Simulation summary

[TM] hexagonal V2CrC6 (P6/mmm, no. 191), cell parameters taken from V2CrB6: calculated band gap = 0.0 eV
[DFT-r2SCAN] trigonal Mg6S2SeTe3 (P3m1, no. 156): calculated band gap = 2.2 eV
[vdW-DF-cx] hexagonal YZnAl (P63/mmc, no. 194), under biaxial strain of -1.2% in the (0001) plane (remark: doubtful: the average over energy may be far from the value at the Fermi level itself, and can even change the other way): DOS near EF (about ±0.2 eV) = 0.572 states/eV per atom
[DFT-PBEsol] rhombohedral CaCrF6 (R-3, no. 148): transverse wave speed cT in a polycrystalline solid = 2.206 km/s, Debye temperature (elastic) = 281.9 K
[vdW-DF-cx] rhombohedral LaFI2 (R3m, no. 160): C13 = 7.84 GPa, C33 = 27.45 GPa, C44 = 8.07 GPa, Hill-averaged Poisson ratio = 0.265
[DFT-r2SCAN] NdAs2O4Cl (P4/mmm): net magnetization = 0.4 μB/atom
[PET-MAD-S 1.6 (machine-learned potential)] ZrTl6 (Fm-3m): lowest optical-branch frequency at the BZ center (negative for an imaginary mode) = 20.14 cm⁻¹
[DFT-PBEsol] hexagonal FeGe: transverse wave speed cT in a polycrystalline solid = 3.252 km/s, Debye temperature (elastic) = 450.7 K [lab value: FeGe (cubic B20, P213): Debye temperature 390 K (single crystal, calorimetric, low-temperature specific heat)]
[DFT-r2SCAN] orthorhombic VNiSi (Pnma, no. 62), -1.2% uniaxial deformation along [001]: mean atomic volume = 12 A^3/atom
[MACE-MPA-0 (machine-learned potential)] hexagonal HfTe2 (P63mc, no. 186) (remark: doubtful: it includes the strain energy of another functional's geometry): enthalpy of formation = -0.8 eV/atom
[DFT-PBEsol] monoclinic Pt2FeNi2Si2 (C2/m, no. 12), parallel spin configuration: mean atomic volume = 12 A^3/atom
[DFT-r2SCAN] RbScGaF7 (Imma): median photon energy of the optical transitions = 14.04 eV, energy difference ΔE with respect to the Amm2 ordered configuration = -10.44 meV per atom
[rev-vdW-DF2] trigonal ordered Ga0.75Al0.25Se0.75S0.25 (P3m1, no. 156): mean atomic volume = 24 A^3/atom
[DFT-r2SCAN] trigonal BaPbAu2As2 (P-3m1, no. 164), under biaxial strain of +1.6% in the (11-20) plane: perpendicular strain ε⊥ along the (11-20) normal = -1.276 %
[DFT-PBEsol] hexagonal LaGa2 (P6/mmm, no. 191), +1% uniaxial deformation along [1-100]: lowest optical-branch frequency at the BZ center (negative for an imaginary mode) = 55.06 cm⁻¹
[PBE0-1/3] monoclinic K2AuLiTe2 (C2/m, no. 12): calculated min. direct gap = 3.665 eV, median photon energy of the optical transitions = 6.526 eV
[DSH] C10H12N2O4 (P-1): calculated band gap = 7.0 eV
[SevenNet-l3i5 (machine-learned potential)] tetragonal Ta5Cu (P4/mmm, no. 123): mean atomic volume = 17 A^3/atom
[PBEsol+DMFT] tetragonal V6IrCo (I4/mmm, no. 139): largest paramagnetic-state d-shell local moment at long times = 0.461 μB, maximum equal-time d-shell moment = 1.871 μB, quasiparticle mass enhancement = 1.383
[DFT-HSE06] monoclinic Sr2NbN3 (C2/c, no. 15), under biaxial strain of +2% in the (001) plane: calculated band gap = 3.4 eV
[DFT-r2SCAN] rhombohedral Y6OsO12 (R-3, no. 148): mean atomic volume = 14 A^3/atom
[PET-OMat-S (machine-learned potential)] hexagonal LiBa2CuAs2 (P-6m2, no. 187): mean atomic volume = 27 A^3/atom
[DFT-r2SCAN] Hf6AlGaN (F-43m): density ρ = 11.90 g/cm^3, mean nearest-neighbour distance = 2.411 angstrom, a = 8.704 angstrom, Al-site bond length averaged over the 12 nearest neighbours = 3.077 angstrom
[vdW-DF-C09] trigonal Au5In4Bi (P3m1, no. 156) (remark: doubtful: it includes the strain energy of another functional's geometry): enthalpy of formation = 0.0 eV/atom
[DFT-PBEsol] orthorhombic MnFeCoNi (Pmmm, no. 47), pressure: 3 GPa: DOS near EF (about ±0.4 eV) = 1.335 states/eV per atom, maximum site-projected spin moment = 2.249 μB
[LAK] monoclinic ZrO2, +4.5% shear, axes [010] and [100]: calculated min. direct gap = 4.372 eV [lab value: unstrained ZrO2 (monoclinic, P21/c): smallest direct gap 5.3 eV (electron energy loss spectroscopy)]
[DFT-r2SCAN] cubic Fe (Fm-3m, no. 225), +0.5% uniaxial deformation along [111] (remark: doubtful): net magnetization = 2.8 μB/atom [lab value: unstrained Fe (bcc, Im-3m): saturation moment per atom 2.2 μB]
[DFT-PBEsol] Mo4Mn5CrNi2 (C2/m): Debye temperature (elastic) = 556.3 K
[MACE-MPA-0 (machine-learned potential)] tetragonal Hf2NbGe2 (P4/mbm, no. 127): isotropic shear modulus μ (Hill approximation) = 96.38 GPa, Hill Young's modulus EH = 239.0 GPa, C11 = 292.8 GPa, C12 = 93.00 GPa, C13 = 95.99 GPa, C33 = 231.0 GPa
[DFT-HSE06] monoclinic Ba2SnTe3 (C2/c, no. 15), pressure: 4.5 GPa: mean atomic volume = 36 A^3/atom
[DFT-r2SCAN] trigonal Ni2In3 (P-3m1, no. 164), -2.4% uniaxial deformation along [0001]: a = 4.408 angstrom, c-axis lattice parameter = 5.189 angstrom, density ρ = 8.782 g/cm^3, mean nearest-neighbour distance = 2.587 angstrom, distance from indium to the closest atom in its first coordination shell = 2.571 angstrom, longest center-to-vertex distance in the In coordination polyhedron = 3.140 angstrom [lab value: unstrained Ni2In3 (P-3m1): a = 4.39 Å (experimental value quoted from a crystallographic compilation)]
[PET-OMat-S (machine-learned potential)] ZrNi2Cd3 (P6/mmm): isotropic shear modulus μ (Hill approximation) = 40.84 GPa, Hill Young's modulus EH = 108.6 GPa, C11 = 155.1 GPa, C12 = 94.08 GPa, C13 = 69.59 GPa, C33 = 178.6 GPa